formula; space group; case; functional; remark; result; expt.
Co4PtNi4; I4/mmm; +2.4% uniaxial strain along [100]; PBEsol; -; cell volume per atom 11.0 Å³ per atom; -
STO; #87; +2% (001) biaxial strain; PET-OMAD-S (machine-learned potential); -; cell volume per atom 14.4 Å³ per atom; unstrained SrTiO3 (Pm-3m): volume 11.85 Å³/atom (diffraction)
LiZrPdAl; #215; -; PBEsol; -; "density of electronic states g(E) within roughly 0.4 eV on either side of the Fermi level 0.300 states/eV per atom; energy relative to the F-43m ordering 136.5 meV/atom"; -
RuIr3; Pm-3m; -; HSE03; -; calculated bandgap energy 0.00 eV; -
CaRuCuSi₂; #119; -; PET-OMat-S (machine-learned potential); -; "Voigt–Reuss–Hill shear modulus 54.71 GPa; VRH Young's modulus 139.7 GPa; elastic stiffness c11 162.2 GPa; elastic stiffness c12 69.40 GPa; elastic stiffness c13 79.01 GPa; elastic stiffness c33 161.5 GPa"; -
SiCoGe; #62; under uniaxial strain of -1% in the [010] direction; r2SCAN; -; "lattice constant a 7.083 angstrom; unit-cell edge length b 3.737 angstrom; c 6.326 angstrom; density 6.333 g/cm³; mean NN distance 2.303 angstrom; shortest Co–neighbor distance in the first coordination shell 2.252 angstrom"; -
InSn₂; #139; -; HSE06; doubtful: it relaxed to a cell whose proportions differ from the given one's by over 8%; cell volume per atom 27.1 Å³ per atom; -
Ti₂SnPtSe₈; #10; -; rev-vdW-DF2; -; density of electronic states g(E) within roughly 0.4 eV on either side of the Fermi level 0.397 states/eV per atom; -
C₆Al₂Cl₁₀N₂S₄; #2; under uniaxial strain of -1% in the [001] direction; rVV10; -; calculated bandgap energy 0.74 eV; -
Ge₃Si₃C₄; #160; pressure: 1 GPa; rev-vdW-DF2; -; density of electronic states g(E) within roughly 0.2 eV on either side of the Fermi level 0.216 states/eV per atom; -
Ru₂NiAl₂; #107; under uniaxial strain of -2.4% in the [001] direction; LAK; -; density of electronic states g(E) within roughly 0.2 eV on either side of the Fermi level 0.929 states/eV per atom; -
Mo3Cr2C2N3; I4mm; -; r2SCAN; doubtful; "density 7.712 g/cm³; mean NN distance 2.076 angstrom; lattice constant a 3.004 angstrom; c 21.84 angstrom; average Mo-site bond length (6 nearest neighbors) 2.176 angstrom"; -
CoGeO2; Cm; on the lattice of MnGeO2; rev-vdW-DF2; -; "density of electronic states g(E) within roughly 0.2 eV on either side of the Fermi level 0.932 states/eV per atom; maximum local spin moment 1.941 μB"; -
UAg2Si2; I4/mmm; -; v2-sregTM; -; calculated bandgap energy 0.00 eV; -
VMo3Au2; P1; -; PET-MAD-S 1.6 (machine-learned potential); -; "Voigt–Reuss–Hill shear modulus 45.79 GPa; VRH Young's modulus 126.9 GPa; Poisson's ratio (Voigt–Reuss–Hill average) 0.386; longitudinal wave speed c_L in a polycrystal 4.400 km s⁻¹; transverse sound velocity v_t of the polycrystalline aggregate 1.898 km s⁻¹; elastic-constant Debye temperature T_D 253.6 K"; -
SnAu₂SbBi₂; #8; -; HSE06; doubtful: it relaxed to a cell whose proportions differ from the given one's by over 8%; formation energy per atom 0.00 eV per atom; -
Ba₂SrI₆; #189; -; HSE06; -; "calculated direct gap E_g,dir 3.809 eV; Voigt–Reuss–Hill shear modulus 9.69 GPa; VRH Young's modulus 25.61 GPa; elastic stiffness c11 36.80 GPa; elastic stiffness c12 21.91 GPa; elastic stiffness c13 17.21 GPa"; -
Ta4MoSSe9; R3m; -1.2% biaxial strain in the (0001) plane; rVV10; -; cell volume per atom 21.8 Å³ per atom; -
FeTi2Si2; C2/m; -; mBEEF; -; formation energy per atom -0.64 eV per atom; -
TaNb₂Co₈Al; #160; NM calculation; PBEsol; -; cell volume per atom 12.0 Å³ per atom; -
Hf₃TiS₈; -; 2D form; HSE06; -; conduction band minimum below the vacuum level 5.30 eV; -
Pd₂Se; #194; -; PET-MAD-S 1.6 (machine-learned potential); -; formation energy per atom -0.17 eV per atom; -
In₄N₂PAs; #25; pressure: 4.5 GPa; HSE06; -; calculated bandgap energy 0.00 eV; -
C₂₆H₁₀N₄; #2; pressure: 2 GPa; PET-OMat-S+D3(BJ) (machine-learned potential); without LO-TO splitting; ω_max(Γ) 3170 cm-1; -